With PBEsol, we obtain for hexagonal indium gallium aluminum oxide (In<sub>2</sub>GaAlO<sub>6</sub>) (space group P-6m2) (biaxially strained by +0.5% in the (0001) plane) a mean atomic volume of 11.5 Å3/atom.

Calculations on orthorhombic cobalt nickel silicide (CoNiSi<sub>4</sub>) (space group Imma) with r²SCAN yield a mean atomic volume of 12.6 Å3/atom.

With GFN1-xTB (tight binding), we obtain for trigonal ordered In<sub>0.5</sub>Ga<sub>0.5</sub>N (space group P3m1) (P3m1 site ordering, fraction of unlike pairs = 50%) a mean atomic volume of 15.0 Å3/atom.

Experimentally, SmCo9Si4 (I4/mcm) has a volume of 12.45 Å³/atom (diffraction). With PBE, we obtain for SmCo9Si4 (space group I4/mcm) a mean atomic volume of 12.2 Å3/atom.

Calculations on triclinic manganese rhenium oxide (Mn<sub>3</sub>ReO<sub>6</sub>) (space group P-1) with PBE+U yield a mean atomic volume of 11.4 Å3/atom.

Calculations on orthorhombic ruthenium cobalt silicide (RuCo<sub>2</sub>Si<sub>6</sub>) (space group Immm) (at a pressure of 2.5 GPa) with PBEsol yield a mean atomic volume of 13.1 Å3/atom.

With PBE, we obtain for TiWO5 (space group I4mm) (at 6 GPa) a mean atomic volume of 16.9 Å3/atom.

Calculations on trigonal ordered Ga<sub>0.5</sub>Al<sub>0.5</sub>Sb (space group P3m1) with PBEsol+D3 yield a mean atomic volume of 28.9 Å3/atom.